formula; space group; case; method; remark; result; measured
CsCl-type SrTe; -; -; PET-OMAD-S (machine-learned potential); without LO-TO splitting; highest Γ-point phonon frequency 80 1/cm; -
Ge2Pb7C; R3m; -; PBEsol; without LO-TO splitting; highest Γ-point phonon frequency 426 1/cm; -
Hg3 Mn5 S8; P3m1, no. 156; -; r2SCAN; "not the ground state; without LO-TO splitting"; highest Γ-point phonon frequency 321 1/cm; -
Mn2CoSn; F-43m; +2.4% uniaxial strain along [111]; HSE03; -; "density of states within about 0.2 eV of the Fermi energy 0.562 states/eV per atom; spin polarization near EF -54.55 %; maximum spin magnetic moment on a single atom 4.063 Bohr magnetons; E_strained − E_unstrained 3.608 meV atom⁻¹; uniaxial stress (+ tensile, − compressive) 2.224 GPa"; -
ordered Rb₀.₅K₀.₅TlBr₀.₅Cl₁.₅; Pm, no. 6; -; PBEsol; -; mean atomic volume 33.3 A^3/atom; -
TaP; I41md; -2.4% uniaxial strain along [001]; PBEsol; without LO-TO splitting; highest Γ-point phonon frequency 417 1/cm; unstrained TaP (I41md): highest zone-centre phonon 411 cm⁻¹ (single crystal, Raman at room temperature)
Nb5VAl2; I4/mmm; -; HSE06; -; mean atomic volume 16.7 A^3/atom; -
Ba2 Cd1 S4 Sr1; Cmmm, no. 65; -; GW (G0W0 from r2SCAN); -; calculated bandgap energy 2.64 eV; -
Ti2 Zn1; P6₃/mmc, no. 194; fixed Ti₂Al cell; HSE06; -; "spin polarization near EF 12.41 %; maximum spin magnetic moment on a single atom 1.218 Bohr magnetons"; -
Cu2 Ge1 Mg1 Se1 Te3; Cm, no. 8; -; r2SCAN; -; Ge-site bond length averaged over the 4 nearest neighbours 2.580 Å; -
K2NiF4-type Ba₂ZrO₄; -; -; RS-DDH; -; calculated minimum direct band gap 5.480 eV; -
chalcopyrite ZnSiP₂; I4̄2d, no. 122; at p = 5 GPa; PBEsol; without LO-TO splitting; highest Γ-point phonon frequency 515 1/cm; ZnSiP2 (I-42d) at ambient pressure: highest zone-centre phonon 494 cm⁻¹ (optical phonon spectroscopy)